{"compound": "Lu2ZnNi2", "space_group": "Immm", "system": "-1.5% [100] uniaxial strain", "method": "HISS", "volume per atom [A^3/atom]": 17}
{"compound": "TiWMoCo", "space_group": "Imm2", "system": "-0.5% [010] uniaxial strain", "method": "PET-OMat-S (machine-learned potential)", "volume per atom [A^3/atom]": 15}
{"compound": "SrReF6", "space_group": "R-3m", "system": "constrained to the BaReF6 lattice", "method": "PBEsol", "remark": "doubtful", "effective mass of electrons [m₀]": 5.12}
{"compound": "SrZn2O3", "space_group": "Immm", "method": "PBEsol", "harmonic mean of the directional hole effective masses [m₀]": 1.003, "Hill-averaged shear modulus G_H [GPa]": 57.36, "Young's modulus (Voigt–Reuss–Hill average) [GPa]": 150.1, "VRH Poisson's ratio": 0.308, "longitudinal wave velocity of the polycrystalline aggregate [km s⁻¹]": 5.848}
{"compound": "gallium arsenide", "space_group": "P6_3/mmc", "system": "constrained to the AlAs lattice", "method": "HSE06", "density of states within about 0.2 eV of the Fermi energy [states/eV per atom]": 0.292, "mean Fermi speed [10⁵ m/s]": 9.084}
{"compound": "ZnSe", "space_group": "Fm-3m", "method": "r2SCAN", "density of states within about 0.2 eV of the Fermi energy [states/eV per atom]": 0.274, "mean Fermi speed [10⁵ m/s]": 4.169}
{"compound": "ordered Ag2CdSi0.5Ge0.5Se2Te2", "space_group": "C2", "method": "mBEEF", "calculated band-gap energy [eV]": 0.8}
{"compound": "ordered Ta0.5Nb0.5WCo4", "space_group": "P3m1", "system": "-3% [1-100] uniaxial strain", "method": "HSE06", "density of states within about 0.4 eV of the Fermi energy [states/eV per atom]": 0.682, "strain energy per atom [meV/atom]": 13.82, "uniaxial stress σ (positive in tension) [GPa]": -10.65}
{"compound": "ordered SrSn0.5Ge0.5P2", "space_group": "I-4", "method": "WC", "harmonic mean of the directional hole effective masses [m₀]": 0.291}
{"compound": "SrCa2YTe4", "space_group": "P2/m", "method": "r²SCAN+SOC", "calculated band-gap energy [eV]": 0.0}
{"compound": "CdAl4Sb4O", "space_group": "R3m", "method": "SevenNet-0 (machine-learned potential)", "volume per atom [A^3/atom]": 28}
{"compound": "Cd2InBiO6", "space_group": "R3", "method": "HSE06", "calculated band-gap energy [eV]": 1.4}
{"compound": "CoAg", "space_group": "P4/nmm", "system": "constrained to the CoPt lattice", "method": "PBEsol+DMFT", "calculated band-gap energy [eV]": 0.0}
{"compound": "cubic boron nitride", "method": "WC", "harmonic mean of the directional hole effective masses [m₀]": 0.518}
{"compound": "hexagonal LiO", "space_group": "P63/mmc", "system": "-4.5% biaxial strain in the (10-10) plane", "measured": "unstrained LiO (P63/mmc): volume = 8.47 Å³/atom (diffraction)", "method": "ωB97X", "volume per atom [A^3/atom]": 8}
{"compound": "Sc3Co2Al4", "space_group": "P-6", "system": "FM spin arrangement", "method": "r2SCAN", "density of states within about 0.2 eV of the Fermi energy [states/eV per atom]": 0.463, "spin polarization near the Fermi level [%]": -6.93, "maximum local spin moment [μ_B]": 0.709}
{"compound": "BaSrNiSbO6", "space_group": "F-43m", "method": "r2SCAN", "volume per atom [A^3/atom]": 12}
{"compound": "Ru8Ni", "space_group": "I4/mmm", "method": "PBEsol", "lowest Γ-point phonon frequency excluding acoustic modes (imaginary reported as negative) [1/cm]": 153.6}
{"compound": "ScBN2", "space_group": "Pmma", "method": "LDA", "remark": "doubtful: it includes the strain energy of another functional's geometry", "formation energy [eV atom⁻¹]": -1.4}
{"compound": "MgCoC4N4Se4", "space_group": "I-4", "method": "HSE06", "calculated band-gap energy [eV]": 3.5}
{"compound": "H4MnP3NS6", "space_group": "R3", "method": "PBEsol", "remark": "doubtful", "effective mass of electrons [m₀]": 1.28}
{"compound": "zircon-type lutetium orthovanadate", "system": "+3% (001) biaxial strain, out-of-plane dimension fixed", "method": "r2SCAN", "effective mass of electrons [m₀]": 1.24}
{"compound": "MgMnCoPt", "space_group": "P-42m", "method": "PBEsol", "mass per unit volume [g/cc]": 10.39, "average nearest-neighbor distance [angstrom]": 2.555, "lattice parameter a [angstrom]": 5.959, "cell parameter along the c axis [angstrom]": 5.999}
{"compound": "Zr2Sn3Se10", "space_group": "C2/m", "system": "+1.6% [010] uniaxial strain", "method": "r²SCAN+D3(BJ)", "volume per atom [A^3/atom]": 26}